First-principles data

- LiKSe (P4/nmm, no. 129): r2SCAN volume 24.4 Å³/atom; vs expt.: volume = 24.62 Å³/atom (diffraction)
- potassium plumbate (Cmc21, no. 36): HSE06 (remark: without LO-TO splitting) highest zone-center phonon frequency 612 cm-1
- PtSmSi (I41md, no. 109): r2SCAN density 9.96 g/cm³, energy above competing phases -58 meV/atom, states at Fermi level 0.62 per eV per atom
- NaCl-type zirconium monoarsenide: PBEsol, fully quasi-harmonic mean linear thermal expansion at 300 K in the full quasi-harmonic approximation by PBEsol 10.9 10⁻⁶/K
- Ca2SbBr (R-3m, no. 166): r2SCAN+rVV10 (remark: without LO-TO splitting) highest zone-center phonon frequency 212 cm-1
- cubic calcium hexafluorozirconate: r2SCAN static dielectric constant 5.4
- gamma-TiAl (P4/mmm): PBEsol, fully quasi-harmonic mean linear thermal expansion at 300 K in the full quasi-harmonic approximation by PBEsol 9.8 10⁻⁶/K; vs expt.: TiAl (L1_0, P4/mmm): linear thermal expansion coefficient = 11 10⁻⁶/K
- sodium antimony disulfide (R-3m, no. 166): r2SCAN+rVV10, averaged at 300 K mean hole mass 1.00 mₑ
- RhH2 (Fm-3m): r2SCAN volume 6.8 Å³/atom
- AlHfAu2 (Fm-3m, no. 225): PBEsol, quasi-harmonic to first order mean linear thermal expansion at 300 K by PBEsol 12.5 10⁻⁶/K, mean linear thermal expansion from 300 to 1000 K by PBEsol 12.8 10⁻⁶/K, mean Grüneisen parameter at 300 K by PBEsol 2.54
- InKSe2 (R-3m, no. 166): r2SCAN formation energy -1.06 eV/atom
- trigonal rubidium hexafluorogermanate, gap: own, wavelength: 589, thickness: 500: r2SCAN with independent particles and r2SCAN's gap, at long wavelengths long-wave refractive index by independent particles 1.47, long-wave birefringence by independent particles 0.011; vs expt.: Rb2GeF6 (phase not stated): refractive index = 1.3898 (at 589 nm, least principal value)